At the TM level, hexagonal Zr-Co-Ru-Sn compound Zr$_{3}$CoRuSn$_{3}$ [P$\bar{6}$2c] (remark: doubtful: it includes the strain energy of another functional's geometry) shows a formation energy of -0.6 eV/atom. At the PBEsol+D3 level, tetragonal ordered MgSe$_{0.5}$Te$_{0.5}$ [I$\bar{4}$2d] shows a bulk modulus B of 43 GPa. According to PBEsol, a neutral Y-on-Ni antisite (site 3 of 4) in Y3PtNi8 [Cm] (36-atom cell) (remark: doubtful: it relaxed to a cell whose proportions differ from the given one's by over 8%) has a DOS near E$_{F}$ (about ±0.4 eV) of 0.892 states/eV per atom. According to PET-OMAD-S (machine-learned potential), tetragonal rubidium magnesium antimonide RbMgSb [P4/nmm] has a bulk modulus B of 21 GPa. According to r2SCAN, Ba substituting for La in LaSbO4 [C2/c] (1 in 8) has a net magnetic moment of the simulation cell (spin only) of 1 μB and a maximum spin magnetic moment on a single atom of 0.287 μB. At the r2SCAN+rVV10 level, monoclinic Ge$_{2}$SbPTe$_{6}$ [Pm] shows an atomic volume of 29 Å³/atom. At the r2SCAN+rVV10 level, α-arsenic tritelluride shows a lattice parameter along the a axis of 14.64 angstrom, a b lattice parameter of 4.021 angstrom and a cell length c of 9.998 angstrom. As measured, As2Te3 (C2/m) has a = 14.4 Å (300 K, on the paper's own axes). According to HSE06+D3, a nanosheet of rhombohedral ZnPS$_{3}$ [R$\bar{3}$] (2 layers thick) has a calculated band gap of 3.4 eV. Experimentally, bulk ZnPS3 (C2/m) has a band gap of 3.5 eV. According to mBEEF, the (100) surface of FrCdP [P4/nmm] (15.7 Å film) has a calculated band gap of 0.7 eV. At the HSE06 level, the (001) surface plane of tetragonal Co-Pt compound CoPt [P4/nmm] (21.7 Å thin film) (remark: doubtful: it includes the strain energy of another functional's geometry) shows a surface formation energy of 0.2 J m-2. According to r2SCAN, the (100) surface plane of tetragonal MgC$_{2}$ (magnesium acetylide) [P4$_{2}$/mnm] (3.9 Å thin film) has a calculated minimum direct band gap of 3.905 eV. According to PBEsol, a neutral Al vacancy (next to 2 As and 2 P) in Ga3AlP3As [Pmm2] (32-atom cell, from the pure elements) has an E$_{form}$ of 4.2 eV. According to HSE06, the (101) surface plane of tetragonal Co-Cu-Al compound Co$_{2}$CuAl$_{3}$ [P4/mmm] (10.8 Å thin film) (remark: doubtful: the cells may be in different spin or electronic states, so their differences needn't come from the stated change) has a DOS near E$_{F}$ (about ±0.2 eV) of 0.250 states/eV per atom. According to r2SCAN+SOC, neutral v$_{Mo}$ (site 1 of 4) in monoclinic vanadium molybdenum nitride V$_{3}$Mo$_{5}$N$_{8}$ [P2/m] (32-atom supercell, referenced to the pure elements) (remark: doubtful: it includes the strain energy of another functional's geometry) has an E$_{form}$ of 2.7 eV. According to r2SCAN+rVV10, a neutral Si vacancy (6-fold site) in Hf2ZrNi4Si4 [C2/m] (33-atom cell, from the pure elements) (remark: doubtful: a label or description may not fit the structure that was computed) has an E$_{form}$ of 3.7 eV. At the PET-OMat-S (machine-learned potential) level, the (110) surface plane of tetragonal Ni-Cu compound NiCu$_{3}$ [P4/mmm] (7.1 Å thin film) shows a surface formation energy of 1.8 J m-2.